{"formula": "tetragonal CsRh2Ge2", "sg": "I4/mmm", "xc": "r2SCAN+rVV10", "mean atomic volume [Å3/atom]": 24.5}
{"formula": "orthorhombic Sc2B3H", "sg": "Cmcm", "xc": "r²SCAN", "mean atomic volume [Å3/atom]": 9.8}
{"formula": "hexagonal KLiO", "sg": "P6_3/mmc", "xc": "r2SCAN+rVV10", "mean atomic volume [Å3/atom]": 13.5}
{"formula": "orthorhombic NaBaGe2", "sg": "Pnma", "xc": "r2SCAN+rVV10", "mean atomic volume [Å3/atom]": 27.8}
{"formula": "rhombohedral FrBiF6", "sg": "R-3", "xc": "r²SCAN", "mean atomic volume [Å3/atom]": 19.6}
{"formula": "LaB2N3", "sg": "Cm", "xc": "r²SCAN", "mean atomic volume [Å3/atom]": 11.4}
{"formula": "CsTaF6", "sg": "Pa-3", "xc": "r²SCAN", "mean atomic volume [Å3/atom]": 19.2}
{"formula": "cubic Cs3AlCl6", "sg": "Fm-3m", "xc": "r2SCAN+rVV10", "mean atomic volume [Å3/atom]": 33.3}
{"formula": "pyrite-type SiN2", "xc": "r²SCAN", "mean atomic volume [Å3/atom]": 7.3}
{"formula": "rhombohedral Zr3Al4C6", "sg": "R-3m", "xc": "r²SCAN", "mean atomic volume [Å3/atom]": 12.2, "experiment": "Zr3Al4C6 (R3m): volume = 11.97 Å³/atom (diffraction)"}
{"formula": "ilmenite-type ZnTiO3", "sg": "R-3", "xc": "r2SCAN+rVV10", "mean atomic volume [Å3/atom]": 10.2}
{"formula": "rhombohedral Sb2O3", "sg": "R3m", "xc": "r²SCAN", "mean atomic volume [Å3/atom]": 22.5, "experiment": "Sb2O3 (Fd-3m): volume = 17.34 Å³/atom (diffraction)"}
{"formula": "hexagonal RbReSiN4", "sg": "P6_3", "xc": "r²SCAN", "mean atomic volume [Å3/atom]": 17.4}
{"formula": "CaCoN", "sg": "P42/mmc", "xc": "r²SCAN", "mean atomic volume [Å3/atom]": 14.9}
{"formula": "Th3CO", "sg": "P3m1", "xc": "r²SCAN", "mean atomic volume [Å3/atom]": 21.6}
{"formula": "trigonal GeTe3I2", "sg": "P-3m1", "xc": "optB86b-vdW", "mean atomic volume [Å3/atom]": 34.9}